Computed values

compound, space group, case, method, remark, result, lab value
W2SSe3, P3m1, "neutral W vacancy (next to 6 Se), 24-atom cell, from the pure elements", rVV10, -, defect formation enthalpy ΔHf 4.1 eV, -
MoSeTe, "Pmn2_1, orthorhombic", "As dopant on a Te site (AsTe) (site 1 of 2), 12.5% As doping", r2SCAN+D3(BJ), -, density of states N(E) averaged over approximately EF ± 0.4 eV 0.301 states/eV per atom, -
BaCP2, "R-3m, rhombohedral", "(10-10) slab, 6.0 Å thick", DFT-PBEsol, -, EA 3.5 eV, -
hcp Fe, "P6_3/mmc, hexagonal", "(11-20) slab, 6.1 Å thick", PW91, doubtful, theoretical VBM–CBM gap 0.0 eV, "bulk Fe (Im-3m): band gap 0 eV (a metal, no gap)"
CaLaAlO4, I4mm, "Ge substituting for Al, 1 in 5", DFT-r2SCAN, -, lattice parameter a 3.708 Å; cell length c 12.37 Å; mean distance between the dopant and its 5 nearest neighbours 1.863 Å; relative variation of the volume per atom 0.574 %, -
Ge5C, "P3m1, trigonal", -, DFT-PBEsol, -, volume 19 Å³ per atom, -
Au, "Im-3m, cubic", "(110) slab, 4.6 Å thick", DFT (LDA), doubtful: it includes the strain energy of another functional's geometry, surface energy σ 1.2 J/m2, "Au (fcc, Fm-3m): mean surface energy 1.4 J/m²"
TiNiSi4, R-3m, "(11-20) surface, 7.3 Å film", DFT-PBEsol, -, ⟨dNN⟩ 2.322 Å; z_max − z_min of the slab's atomic positions 5.497 Å; closest atom–atom distance 2.259 Å, -
Sn2MgO3, "P2_1/m, monoclinic", "Sb dopant on a Mg site (SbMg), sublattice concentration 1/4", DFT-PBE, -, energy of substitution 3.5 eV, -
RhLi4H4, "I4/m, tetragonal", "Pd dopant on a Rh site (PdRh), sublattice concentration 1/4", DFT-PBE, -, density of states N(E) averaged over approximately EF ± 0.4 eV 0.127 states/eV per atom, -
LiF2H, "R-3m, rhombohedral", "S dopant on a F site (SF), sublattice concentration 1/16", DFT-r2SCAN, -, net spin magnetic moment per cell 1 μ_B; largest local spin magnetic moment μ_spin 0.551 μ_B, -
TiIn2MgN4, "P-6m2, hexagonal", "Cd dopant on an In site (CdIn), sublattice concentration 1/8", PBE0, doubtful, net spin magnetic moment per cell 1 μ_B, -